Task: estimate the Meep, on r²SCAN+rVV10 with the gap of HSE06 result for Na3Se4 in P1.
Answer: ER of the wire-grid polarizer (WGP) at 193 nm 45.3 dB and wire-grid polarizer transmittance at 193 nm 28 %

Task: estimate the r²SCAN+rVV10 result for TaZn2 in Fd-3m.
Answer: charge-current spin polarization Pj (majority spin positive) 0.00 %, √⟨v_F²⟩ 5.13 10⁵ m/s, smallest principal plasma frequency 4.17 eV, ρλ 14.9 10⁻¹⁶ Ω m², ρ × λ (best axis) 14.9 10⁻¹⁶ Ω m² and ρ0λ along the worst transport axis 14.9 10⁻¹⁶ Ω m²

Task: estimate the Eliashberg theory (on r²SCAN's linear response, with PBEsol's spin-orbit correction) result for HfZrTa4Nb4 in P4/m (spin-orbit: if heavy).
Answer: Tc (isotropic Migdal–Eliashberg) 15.4 K, anisotropic Eliashberg Tc (r2SCAN, with any spin-orbit correction) 15.7 K, dimensionless e-ph coupling constant 1.48, Allen-Dynes logarithmic average frequency ωln (r2SCAN, any SOC correction included) 12.0 meV, Sommerfeld constant from r2SCAN with any spin-orbit coupling correction included 88.40 mJ/(mol K²) and clean-limit London penetration depth (r2SCAN, with any spin-orbit correction) 62 nm

Q: What does the Boltzmann equation for a metal (on r²SCAN's electron-phonon coupling, with PBEsol's spin-orbit correction) give for Hf3Ta2CuSn3 in P6_3/mcm (spin-orbit: if heavy)?
A: The resistivity due to electron-phonon scattering at 300 K is 106.70 micro-ohm cm, the r2SCAN electron-phonon resistivity at 300 K in the lowest-resistivity direction, including any SOC correction is 54.92 micro-ohm cm, the resistivity anisotropy ρ_max/ρ_min (r2SCAN, with any spin-orbit correction) is 3.67, the electron MFP at 300 K is 2.8 nm, the Drude momentum relaxation time of electrons at 300 K in r2SCAN, with any spin-orbit coupling correction included is 7.5 fs and the r2SCAN resistivity of a square wire of width 8 nm at 300 K, including any spin-orbit correction is 66.9 micro-ohm cm.

Q: What does HSE06 with spin-orbit coupling where it matters, over all directions give for LiBeP in Pnma?
A: The electron effective mass is 0.54 m0.

Q: What does r2SCAN give for the (201) surface of KTaSb2O6 in Pa-3?
A: The surface energy per unit area is 0.7 J/m^2.

Q: What does linear response in PBEsol give for Rb3Po4O12 in Im-3m?
A: The dimensionless e-ph coupling constant is 0.62.

Task: estimate the PBEsol result for Fe2CoCuBe4 in P4/mmm.
Answer: phonon-limited resistivity along the most conductive direction at 300 K 15.67 micro-ohm cm, magnitude of the mean phonon-limited current spin polarization 0.00 % and maximum spin polarization of the phonon-limited current over all directions 0.00 %

Q: What does r2SCAN give for Cd2ZnS3 in Imm2?
A: The heat of formation is -0.9 eV/atom.

Task: estimate the r2SCAN result for LiNbO2 in P6_3/mmc.
Answer: mass per unit volume 5.75 g/cm^3, energy above the lowest-energy combination of other phases -116 meV per atom and cohesive energy Ec 6.03 eV/atom

Q: What does r²SCAN+rVV10 give for ZnGa2SiN4 in I-42m (temperature: 300)?
A: The lattice contribution to the c-axis thermal conductivity at 300 K from Boltzmann transport theory at the r2SCAN level is 78.55 W m⁻¹ K⁻¹ and the κL enhancement of the isotopically pure crystal over natural abundance at 300 K in r2SCAN with van der Waals interactions is 8.3 %.

When BiTaO4 (P-1) is measured, the band gap is 3.06 eV (powder, UV-vis diffuse reflectance).
Q: What does r²SCANh give for BiTaO4 in Pnna?
A: The theoretical energy gap is 4.4 eV.